Computed values

beta-InSe (+0.8% isotropic strain within the (0001) plane) was studied in PBE+D3(BJ), where its calculated E_g (direct) equals 0.215 eV. Experiment gives unstrained InSe (P63/mmc) a band gap of 1.28 eV.
ordered Hf0.25Zr0.75O2 (space group Pmm2, orthorhombic) (+2% isotropic strain within the (010) plane) was studied in HSE06@PBE, where its calculated E_g (direct) equals 6.179 eV.
ordered InCaAs0.5Sb0.5 (space group P4mm, tetragonal) was studied in HSE06 (remark: doubtful: the step to a band edge, which was taken from another method's bands, may not hold here), where its calculated E_g (direct) equals 0.263 eV.
ordered Sn0.2Si0.3Ge0.5 (space group I-4m2, tetragonal) (-2.4% strain along the [110] axis, no transverse cell relaxation) was studied in B3LYP, where its calculated E_g (direct) equals 1.113 eV.